First-principles data

SevenNet-l3i5 (machine-learned potential) run on ZnMn2Te3 (P-3m1, no. 164) (remark: doubtful: it relaxed to a cell whose proportions differ from the given one's by over 8%; without LO-TO splitting) finished: highest Γ-point phonon frequency = 122 cm⁻¹
PBE0@PBE run on SnGe3S4 (Pm) finished: theoretical band gap Eg = 2.16 eV [measured: Ge0.75Sn0.25S (Pnma): band gap 1.4 eV (nanostructure, diffuse reflectance)]
HSE06 run on SnSSe, sheet finished: electron affinity (EA) = 5.22 eV
PBEsol run on ferrous chromite (FeCr2O4) (Fd-3m, no. 227), +1% uniaxial strain along [110] finished: magnetic moment = 0.28 μB/atom [measured: unstrained FeCr2O4 (spinel, Fd-3m): saturation moment per atom 0.12 μB (4 K)]
GFN1-xTB (tight binding) run on Co3NiSi8 (C2/m, no. 12), +2% uniaxial strain along [100] finished: strain energy = 2.230 meV/atom, uniaxial normal stress (compression negative) = 2.476 GPa
PBE run on sodium cobalt orthosilicate (Na2CoSiO4) (C2/m, no. 12) finished: magnetic moment = 0.38 μB/atom
r2SCAN run on NiCu7In4 (P-3m1, no. 164) finished: unit-cell edge length a = 4.316 angstrom, unit cell dimension c = 10.85 angstrom, crystal density = 9.131 g cm⁻³, mean distance to the closest neighbouring atom = 2.627 angstrom, shortest Cu–X distance (X in the first shell) = 2.599 angstrom, largest Cu–ligand distance in the first coordination shell = 3.085 angstrom
PBEsol run on Ruddlesden–Popper Ca3Mn2O7 (Cmc21, no. 36), +3% uniaxial strain along [001] finished: magnetic moment = 0.50 μB/atom
SevenNet-0+D3(BJ) (machine-learned potential) run on ordered In0.5Ga0.5S0.25Se0.75 (P3m1, no. 156), -3% uniaxial strain along [11-20] finished: lowest optical phonon frequency at Γ (imaginary shown as negative) = 15.29 cm⁻¹
PET-OMAD-S+D3(BJ) (machine-learned potential) run on lanthanum oxide fluoride (LaOF) (F-43m, no. 216) finished: shear modulus (VRH average) = 161.3 GPa, E_Hill = 387.8 GPa, ΔE relative to R-3m = 32.33 meV/atom, polycrystalline Poisson's ratio ν (Hill average) = 0.202, longitudinal sound velocity vl (polycrystalline) = 8.416 km/s, speed of sound (shear waves, polycrystal) = 5.145 km/s
PBE run on Ti2AlO4 (Fd-3m, no. 227), at 9 GPa finished: theoretical band gap Eg = 0.00 eV
PBEsol run on HfO2 (P42/nmc), -1% biaxial strain in the (001) plane (remark: doubtful) finished: static dielectric constant ε0 = 45.1 [measured: unstrained HfO2 (phase not stated): static permittivity 25 (298 K)]
SevenNet-l3i5 (machine-learned potential) run on ordered NiGe0.5Si0.5 (Pmn21, no. 31), +2% biaxial strain in the (001) plane finished: strain energy = 4.556 meV/atom, mean in-plane stress (negative in compression) = 2.806 GPa
PBEsol run on δ-MoN (P63mc), -1% biaxial strain in the (0001) plane (remark: doubtful: the cell may not be fully relaxed) finished: shortest Mo–X distance (X in the first shell) = 2.109 angstrom, largest Mo–ligand distance in the first coordination shell = 2.195 angstrom
EAM (force field) run on CoFe (Pm-3m, no. 221), -1% uniaxial strain along [111] finished: strain energy = 1.170 meV/atom, uniaxial normal stress (compression negative) = -3.354 GPa
PBE run on face-centered cubic copper (remark: doubtful) finished: C12 = 131.5 GPa, polycrystalline Poisson's ratio ν (Hill average) = 0.341, longitudinal sound velocity vl (polycrystalline) = 4.978 km/s [measured: C12 121.4 GPa (single crystal, 300 K), Poisson's ratio 0.35 (fcc), longitudinal speed of sound 4600 m/s, or 4.6 km/s (293 K)]
rSCAN run on SnMgS2 (P4mm, no. 99) (remark: doubtful: it includes the strain energy of another functional's geometry) finished: formation enthalpy = -0.78 eV/atom
r2SCAN run on Pb4SnS5 (Immm, no. 71) finished: largest Pb–ligand distance in the first coordination shell = 3.006 angstrom
PBE+D3(BJ) run on Mo3WS8 (P-6m2) finished: average volume per atom = 17.3 Å^3/atom
PBE run on pre-perovskite PbTiO3 (I4/m), +1.5% biaxial strain in the (001) plane, other dimensions held finished: mean distance to the closest neighbouring atom = 1.934 angstrom, shortest O–X distance (X in the first shell) = 1.786 angstrom, largest O–ligand distance in the first coordination shell = 1.967 angstrom
PET-OMAD-S (machine-learned potential) run on SnPbSSe (R3m, no. 160) finished: formation enthalpy = -0.49 eV/atom
PBEsol+D3 run on berndtite (stannic sulfide) (P-3m1, no. 164), +1% biaxial strain in the (0001) plane finished: strain energy = 1.876 meV/atom, mean in-plane stress (negative in compression) = 1.472 GPa
PBEsol run on ordered Ga0.75Al0.25As (Pmm2, no. 25) finished: reciprocal of the direction-averaged inverse hole effective mass = 0.112 mₑ
PBE run on rocksalt vanadium(III) nitride (Fm-3m, no. 225) finished: density of electronic states g(E) within roughly 0.2 eV on either side of the Fermi level = 0.876 states/eV per atom
HSE06@PBE run on cubic double perovskite barium yttrium niobate, -1.5% biaxial strain in the (110) plane finished: theoretical band gap Eg = 4.79 eV [measured: unstrained Ba2YNbO6 (Fm-3m): band gap 3.8 eV (powder, diffuse reflectance)]
LDA run on Ag5CuSn6 (P-3m1, no. 164) finished: average volume per atom = 21.0 Å^3/atom
PBE run on Pb2MgMoO6 (C2/m, no. 12) finished: effective mass of electrons = 1.01 mₑ
MACE-MPA-0 (machine-learned potential) run on ordered K0.5Li0.5TaO3 (Pmm2, no. 25) (remark: without LO-TO splitting) finished: highest Γ-point phonon frequency = 836 cm⁻¹
LAK run on ordered Zr0.75Ti0.25N (P4/mmm, no. 123) finished: density of electronic states g(E) within roughly 0.2 eV on either side of the Fermi level = 0.371 states/eV per atom
PET-OMat-S (machine-learned potential) run on NbCrAlC (P63mc, no. 186) finished: average volume per atom = 13.1 Å^3/atom
PBE run on In3Ga5N4As4 (P3m1), -0.75% uniaxial strain along [1-100] finished: average strain perpendicular to the loading direction = 0.216 %
GW (G₀W₀@PBE) run on magnesium germanium nitride (MgGeN2) (P3m1, no. 156), -0.5% biaxial strain in the (0001) plane finished: theoretical band gap Eg = 1.39 eV [measured: MgGeN2 (Pna21): band gap 4.28 eV (film, optical transmittance)]